Simulation summary

1. C$_4$H$_5$BrClN$_3$ (space group P$\bar{1}$, triclinic), at 1.5 gigapascals: HSE06+D3(BJ) V/N 10.9 Å³ per atom [experimental value: C4H5BrClN3 (P-1) at ambient pressure: volume = 11.97 Å³/atom (158 K, diffraction)]
2. WMo$_6$ (space group C2/m, monoclinic), +1.6% biaxial strain parallel to (001): PET-OMat-S (machine-learned potential) V/N 16.1 Å³ per atom
3. LaLu$_2$TaO$_7$ (space group Cmcm, orthorhombic): r²SCAN optical absorption threshold at 10 per micron 4.755 eV, reflectance (589 nm) 13.56 %, index of refraction at 589 nm 2.166, absorption index k at 589 nm 0.000, index of refraction at 193 nm 2.464
4. Ag2InAsS4 (space group Ama2): PET-MAD-S 1.6 (machine-learned potential) Γ-point frequency of the computational cell's topmost phonon branch 357.3 cm⁻¹
5. Lu$_5$CuSe$_6$S$_2$ (space group R3m, rhombohedral): BLYP electron band mass 0.48 m0
6. MgCd$_3$Se$_3$Te (space group P3m1, trigonal): GGA-PBEsol second-order elastic constant C$_{33}$ 74.41 GPa, second-order elastic constant C$_{44}$ 12.15 GPa, ν$_H$ 0.364, speed of sound (longitudinal, polycrystalline) 3.582 km/s, polycrystalline transverse sound velocity 1.655 km/s, elastic Debye temperature θ$_D$ 180.4 K
7. C10H2I2O2S2 (space group P21/c), at 4.5 GPa: MS-PBEl calculated smallest direct gap 0.558 eV
8. ScRuCuSn (space group F-43m): PET-OMat-S (machine-learned potential) (remark: without LO-TO splitting) maximum zone-center phonon frequency (no LO-TO splitting) 227 cm⁻¹